Computed values

GaAlSb2 in P-4m2 was studied in DFT-PBE, where its mean atomic volume equals 30.1 Å³/atom.

Within AM05, CoOPdS in R3m (+1.2% uniaxial deformation along [0001]) is found to have a mean atomic volume of 12.6 Å³/atom.

Within rev-vdW-DF2, GeSb2Te4 in R3m is found to have a mean atomic volume of 31.2 Å³/atom.

Mo2TaNbO8 in Cmm2 was studied in DFT (LDA), where its mean atomic volume equals 11.1 Å³/atom.

Cd3HgSe2Te2 in Pmm2 (-2% (001) biaxial strain) was studied in Stillinger-Weber (force field), where its mean atomic volume equals 30.1 Å³/atom.

Within DFT-PBE, cubic BP (-1.5% uniaxial deformation along [111]) is found to have a mean atomic volume of 11.6 Å³/atom. Experiment gives unstrained BP (F-43m) a volume of 11.68 Å³/atom (diffraction).

damiaoite (In2Pt) was studied in DFT (LDA), where its mean atomic volume equals 21.1 Å³/atom. When it is measured, the volume is 21.48 Å³/atom (diffraction).

Within CHGNet 0.3.0+D3(BJ) (machine-learned potential), I3P in R-3 (under an applied pressure of 2 GPa) is found to have a mean atomic volume of 32.6 Å³/atom.